| Compound | Theory | Volume per atom [Å^3/atom] | observed |
|---|---|---|---|
| rhombohedral P | vdW-DF3-opt1 | 16.1 | P (Cmce): volume = 19.03 Å³/atom (293 K, diffraction) |